We ran r2SCANh on tetragonal NaMnO₂ (I4₁/amd, no. 141) and found that its calculated smallest direct band-gap energy E_g,dir is 2.31 eV and its density is 4.46 g/cm^3. Measurements on NaMnO2 (β, Pmmn) find a density of 4.2 g/cm³.
When tetragonal CaSiP₂ (I4̄2d, no. 122) is calculated with r2SCANh, the calculated smallest direct band-gap energy E_g,dir is 2.33 eV, the density is 2.50 g/cm^3 and the formation energy with respect to competing phases is 27 meV per atom.
We ran hybrid DFT (HSE06) on AuNbI6 (Cc) and found that its calculated smallest direct band-gap energy E_g,dir is 1.14 eV.
When trigonal CaCO₃ (P321, no. 150) is calculated with hybrid DFT (HSE06), the calculated smallest direct band-gap energy E_g,dir is 7.45 eV, the density is 2.67 g/cm^3 and the formation energy with respect to competing phases is 7 meV per atom. When CaCO3 (calcite, R-3c) is measured, the density is 2.7 g/cm³.
When triclinic Mg₄TiSi₃O₁₂ (P1, no. 1) is calculated with hybrid DFT (HSE06), the calculated smallest direct band-gap energy E_g,dir is 6.32 eV and the density is 3.21 g/cm^3.
We ran r2SCANh on tetragonal CsLaF₄ (P4/mmm, no. 123) and found that its calculated smallest direct band-gap energy E_g,dir is 7.71 eV, its density is 4.90 g/cm^3 and its formation energy with respect to competing phases is 24 meV per atom.
We ran hybrid DFT (HSE06) on cubic Li₂BaPbF₆ (Fm3̄m, no. 225) and found that its calculated smallest direct band-gap energy E_g,dir is 6.65 eV.
When orthorhombic NaAgI₂ (Cmmm, no. 65) is calculated with hybrid DFT (HSE06), the calculated smallest direct band-gap energy E_g,dir is 2.38 eV.
We ran hybrid DFT (HSE06) on CsNa2Au3Bi2 (P-3m1) and found that its calculated smallest direct band-gap energy E_g,dir is 0.73 eV.
When SrGa2P2 (R-3m) is calculated with hybrid DFT (HSE06), the calculated smallest direct band-gap energy E_g,dir is 0.96 eV.
We ran hybrid DFT (HSE06) on cubic Ba₃BeS₄ (I4̄3m, no. 217) and found that its calculated smallest direct band-gap energy E_g,dir is 3.21 eV, its density is 4.41 g/cm^3 and its formation energy with respect to competing phases is 248 meV per atom.
When monoclinic CsKAgSb (P2₁/m, no. 11) is calculated with hybrid DFT (HSE06), the calculated smallest direct band-gap energy E_g,dir is 1.63 eV.
We ran hybrid DFT (HSE06) on InNbI8 (Cmcm) and found that its calculated smallest direct band-gap energy E_g,dir is 1.51 eV.
We ran hybrid DFT (HSE06) on Hf3TeSe2S3 (Cmc21) and found that its calculated smallest direct band-gap energy E_g,dir is 1.94 eV.
When BaSiP2 (I-42d) is calculated with r2SCAN+rVV10, the calculated smallest direct band-gap energy E_g,dir is 1.00 eV.
We ran hybrid DFT (HSE06) on TlNO3 (R3m) and found that its calculated smallest direct band-gap energy E_g,dir is 4.94 eV, its density is 4.73 g/cm^3 and its formation energy with respect to competing phases is -120 meV per atom. Measurements on TlNO3 (Pnma) find a density of 5.5 g/cm³.
We ran hybrid DFT (HSE06) on monoclinic Ge₂RuI₆ (C2/m, no. 12) and found that its calculated smallest direct band-gap energy E_g,dir is 1.29 eV.
We ran DFT-PBE on 15R-SiC and found that its calculated smallest direct band-gap energy E_g,dir is 3.55 eV. Experiment gives SiC (cubic, F-43m) a smallest direct gap of 6.0 eV (300 K).
When rhombohedral RbBiO₃ (R3̄, no. 148) is calculated with DFT (r2SCAN), the calculated smallest direct band-gap energy E_g,dir is 1.87 eV.
We ran DFT (r2SCAN) on tetragonal BaAg₂SnSe₄ (I4̄2m, no. 121) and found that its calculated smallest direct band-gap energy E_g,dir is 0.98 eV.
We ran r2SCANh on monoclinic Hf₂SnO₆ (P2₁/c, no. 14) and found that its calculated smallest direct band-gap energy E_g,dir is 4.97 eV and its density is 9.11 g/cm^3.
We ran PBE0 on rhombohedral KTaF₆ (R3̄, no. 148) and found that its calculated smallest direct band-gap energy E_g,dir is 9.45 eV and its density is 4.16 g/cm^3.
We ran DFT (r2SCAN) on tetragonal GdSbO₄ (I4₁/a, no. 88) and found that its calculated smallest direct band-gap energy E_g,dir is 3.27 eV.
When cubic Rb₂PbCl₆ (Fm3̄m, no. 225) is calculated with hybrid DFT (HSE06), the calculated smallest direct band-gap energy E_g,dir is 2.39 eV.
We ran r2SCAN+U on monoclinic LiNiF₄ (P2, no. 3) and found that its calculated smallest direct band-gap energy E_g,dir is 0.78 eV.
We ran hybrid DFT (HSE06) on monoclinic Li₂MgGeO₄ (P2/c, no. 13) and found that its calculated smallest direct band-gap energy E_g,dir is 6.36 eV. Experiment gives Li2MgGeO4 (orthorhombic Pmn2_1, Pmn21) a band gap of 5.47 eV (powder, 300 K, diffuse reflectance spectroscopy).
We ran hybrid DFT (HSE06) on cubic BaAlBO₄ (F4̄3m, no. 216) and found that its calculated smallest direct band-gap energy E_g,dir is 5.53 eV, its density is 4.04 g/cm^3 and its formation energy with respect to competing phases is 52 meV per atom.
We ran hybrid DFT (HSE06) on orthorhombic TlCuSb₂Te₄ (Cmc2₁, no. 36) and found that its calculated smallest direct band-gap energy E_g,dir is 0.59 eV.
We ran hybrid DFT (HSE06) on rhombohedral Bi₂Sn₅I₁₀ (R3̄m, no. 166) and found that its calculated smallest direct band-gap energy E_g,dir is 0.59 eV.
When tetragonal KMnAs (P4/nmm, no. 129) is calculated with hybrid DFT (HSE06), the calculated smallest direct band-gap energy E_g,dir is 1.79 eV.
We ran hybrid DFT (HSE06) on hexagonal RbNbO₂ (P6₃/mmc, no. 194) and found that its calculated smallest direct band-gap energy E_g,dir is 2.19 eV.
When vacancy-ordered double perovskite Rb2MnCl6 (Fm-3m) is calculated with DFT-PBE, the calculated smallest direct band-gap energy E_g,dir is 1.49 eV.